First-principles data

PBEsol predicts that orthorhombic rubidium potassium gold arsenide RbKAuAs in Ama2, no. 40 has an atomic volume of 30.3 Å3/atom.
PET-MAD-S 1.6 (machine-learned potential) gives cubic intermetallic ScIrAg6 in Fm-3m, no. 225 an atomic volume of 17.0 Å3/atom.
r2SCAN gives trigonal InGa2AsSb2 in P3m1, no. 156 an atomic volume of 28.9 Å3/atom.
LDA predicts that trigonal SnSi5C6 in P3m1, no. 156 has an atomic volume of 11.0 Å3/atom.
HSE06 gives BaCu2As2 in P4/nmm an atomic volume of 20.0 Å3/atom.
PBEsol predicts that rhombohedral calcium platinum silicide Ca2Pt3Si in R-3m, no. 166 has an atomic volume of 17.6 Å3/atom.
WC gives β-Li3Sb an atomic volume of 17.4 Å3/atom. When Li3Sb (Fm-3m) is measured, the volume is 17.75 Å³/atom (diffraction).
PBEsol predicts that LaPtGeN in P4/nmm has an atomic volume of 17.2 Å3/atom.
PBEsol gives tetragonal intermetallic TaRuCoAl in P4mm, no. 99 an atomic volume of 13.6 Å3/atom.
r2SCAN predicts that hexagonal intermetallic Mo2Pt3Ni in P-6m2, no. 187 has an atomic volume of 14.6 Å3/atom.
PET-OMat-S (machine-learned potential) predicts that rocksalt TiC has an atomic volume of 10.2 Å3/atom. In the lab, TiC (Fm-3m) shows a volume of 10.13 Å³/atom (diffraction).
PBEsol predicts that trigonal magnesium cadmium zinc selenide MgCd3Zn2Se6 in P3m1, no. 156 (+1.6% biaxial strain parallel to (11-20)) has an atomic volume of 26.2 Å3/atom.
r2SCAN gives trigonal potassium iridium telluride KIrTe2 in P-3m1, no. 164 an atomic volume of 28.2 Å3/atom.
MACE-MPA-0 (machine-learned potential) predicts that MoRh2 in Immm has an atomic volume of 14.6 Å3/atom.
r2SCAN gives tetragonal intermetallic SrAgSn3 in I4mm, no. 107 an atomic volume of 28.1 Å3/atom.
PET-MAD-S 1.6 (machine-learned potential) predicts that ZrPtGa in P63/mmc (+1.5% uniaxial strain along [11-20]) has an atomic volume of 17.2 Å3/atom.
r²SCAN+SOC gives tetragonal scandium zirconium phosphide ScZrP2 in P4/mmm, no. 123 an atomic volume of 18.6 Å3/atom.
r2SCAN gives rhombohedral InAlPAs in R3m, no. 160 (-0.5% biaxial strain parallel to (0001)) an atomic volume of 24.1 Å3/atom.
OFR2 gives NiAg3 in P4/mmm an atomic volume of 15.1 Å3/atom.
r²SCAN+D3(BJ)-ATM gives rhombohedral ordered InTe0.5S0.5 in R3m, no. 160 an atomic volume of 26.4 Å3/atom.
SevenNet-l3i5 (machine-learned potential) predicts that Y4NbV3Si4 in I-42m has an atomic volume of 19.9 Å3/atom.
OFR2 predicts that cubic intermetallic HfNi4Au in F-43m, no. 216 has an atomic volume of 12.6 Å3/atom.
r²SCAN+SOC gives monoclinic Ga3AlSb3As in Pm, no. 6 an atomic volume of 27.4 Å3/atom.
PBEsol gives orthorhombic calcium vanadium oxide Ca2VO3 in Immm, no. 71 (under uniaxial strain of +0.8% in the [010] direction) an atomic volume of 11.9 Å3/atom.
HSE06 gives hexagonal zinc sulfide ZnS in P6_3mc, no. 186 (under uniaxial strain of -0.5% in the [1-100] direction) an atomic volume of 19.9 Å3/atom. In the lab, unstrained ZnS (16-layer polytype, P63mc) shows a volume of 19.78 Å³/atom (diffraction).
PET-OMAD-S (machine-learned potential) gives orthorhombic intermetallic Zr2TaRu6In3 in Cmmm, no. 65 an atomic volume of 16.2 Å3/atom.
TM gives orthorhombic iron cobalt boride FeCoB in Ima2, no. 46 an atomic volume of 8.7 Å3/atom.
LDA gives hexagonal Ti4SiC2As in P-6m2, no. 187 an atomic volume of 12.5 Å3/atom.
SevenNet-0 (machine-learned potential) predicts that cubic intermetallic MnIr7 in Fm-3m, no. 225 (remark: not the ground state) has an atomic volume of 14.3 Å3/atom.
LDA predicts that CaCrO4 in I41/amd has an atomic volume of 12.9 Å3/atom. When it is measured, the volume is 13.89 Å³/atom (diffraction).
r2SCAN gives monoclinic copper chromium scandium oxide Cu2CrScO4 in C2/m, no. 12 an atomic volume of 11.8 Å3/atom.
PET-MAD-S 1.6 (machine-learned potential) gives trigonal indium gallium telluride In2GaTe3 in P-3m1, no. 164 (-2% biaxial strain parallel to (0001)) an atomic volume of 28.0 Å3/atom.